Simulation summary

| Formula | Symmetry | Case | lab value | Method | Remark | Atomic volume [Å³ per atom] |
|---|---|---|---|---|---|---|
| SiGe₁₁ | P3m1, trigonal | [112̄0] axis strained uniaxially by -1.5% | - | PET-OMat-S (machine-learned potential) | - | 23.3 |
| TaMo₂CuAl₇ | Cm, monoclinic | - | - | PBEsol | - | 14.9 |
| RbHg2AsSe | I-4m2 | - | - | PBEsol | doubtful | 33.6 |
| AlB5N3P3 | Cm | -2.4% biaxial strain in the (001) plane | - | PET-OMAD-S+D3(BJ) (machine-learned potential) | - | 11.3 |
| AgNbO₃ | R3c, rhombohedral | - | AgNbO3 (Pbcm): volume = 12.15 Å³/atom (292 K, diffraction) | PBEsol | - | 12.0 |
| TaSi₃C₄ | P3m1, trigonal | - | - | r2SCAN | - | 11.3 |
| Al₃P₂As | Imm2, orthorhombic | - | - | AM05 | - | 21.3 |
| NiAl₇ | I4/mmm, tetragonal | - | - | LDA | - | 14.5 |
| TaVS₅ | P2/m, monoclinic | - | - | PET-MAD-S 1.6 (machine-learned potential) | - | 20.9 |
| MnCoPd₃Ni₃ | P4̄m2, tetragonal | - | - | PET-OMat-S (machine-learned potential) | - | 12.9 |
| TiMo₆ | Fmmm, orthorhombic | biaxially strained by -2.4% in the (010) plane | - | PBEsol | - | 15.0 |
| BaSrTi2O6 | P4/mmm | at 12 GPa | - | LDA | - | 11.3 |
| SrSn₃O₄ | Cm, monoclinic | - | - | vdW-DF-cx | - | 17.4 |
| Mg5ZnO6 | Cmmm | -0.5% biaxial strain in the (001) plane | - | rigid-ion Morse (force field) | - | 9.4 |
| ordered W₀.₅Mo₀.₅S₁.₅Se₀.₅ | P3m1, trigonal | biaxially strained by +2% in the (0001) plane | - | optB88-vdW | - | 19.6 |
| ordered Hf₀.₅Zr₀.₅Ge₀.₅Si₀.₅O₄ | I4̄, tetragonal | [001] axis strained uniaxially by -1.6% | - | PBEsol | - | 9.9 |
| In3AlB2P6 | Cm | at 2.5 GPa | - | PBEsol | - | 18.7 |
| CoPdSi4 | R-3m | - | - | PBEsol | - | 14.0 |
| Hf₂N₂S | P6₃/mmc, hexagonal | biaxially strained by -4.5% in the (0001) plane | - | revPBE | - | 13.8 |
| Ni₂InSb | Fm3̄m, cubic | - | - | MACE-MPA-0 (machine-learned potential) | - | 16.4 |
| TaNbCN | P3m1, trigonal | - | - | PBEsol | - | 11.0 |
| Li₂AsCl | P6̄m2, hexagonal | under 4 GPa | - | r2SCAN | - | 16.9 |
| rock-salt ScSb | Fm3̄m, cubic | - | volume = 24.87 Å³/atom (diffraction) | optB88-vdW | - | 25.4 |
| CdI2-type MgBr₂ | - | biaxially strained by -0.5% in the (0001) plane | - | PBE+D3(BJ) | - | 26.1 |